Experimentally, unstrained KInP2S7 (C2) has a volume of 24.74 Å³/atom (diffraction). At the r²SCAN level, KInP2S7 in C2 (-2.25% biaxial strain in the (001) plane) shows a volume of 25.2 Å³ per atom.
Measurements on unstrained C (Fd-3m) find a volume of 5.67 Å³/atom (293 K, diffraction). According to rev-vdW-DF2, C (carbon) in R-3m (-0.5% strain applied along the [1-100] axis) has a volume of 9.0 Å³ per atom.
At the GGA-PBE level, CHf5N4 in C2/m (-1% strain applied along the [010] axis) shows a volume of 11.8 Å³ per atom.
According to SevenNet-0+D3(BJ) (machine-learned potential), Li2O6WZr in R3 has a volume of 11.0 Å³ per atom.
At the PET-OMat-S (machine-learned potential) level, ordered Zr0.25Ti0.75O2 in Pm shows a volume of 18.1 Å³ per atom.
At the PET-OMat-S (machine-learned potential) level, AlGa5N6 in R3 shows a volume of 11.6 Å³ per atom.
At the r²SCAN level, AlBiLa2O6 in C2/m shows a volume of 13.7 Å³ per atom.
In the lab, unstrained Ni2Ta (I4/mmm) shows a volume of 13.23 Å³/atom (diffraction). At the GGA-PBE level, MoSi2-type Ni2Ta (ε_biax = +0.75% in the (100) plane) shows a volume of 13.3 Å³ per atom.
At the MACE-MPA-0 (machine-learned potential) level, NbO6Pb2Sc in Pmm2 shows a volume of 14.5 Å³ per atom.
When PbS (Fm-3m) is measured, the volume is 26.15 Å³/atom (diffraction). According to r²SCAN, galena (lead sulfide) (starting from the halite prototype) has a volume of 26.4 Å³ per atom.
At the GFN1-xTB (tight binding) level, GeSi5 in P3m1 shows a volume of 22.3 Å³ per atom.
At the GGA-PBE level, CaCdISb in Pmm2 (at 1 GPa) shows a volume of 42.0 Å³ per atom.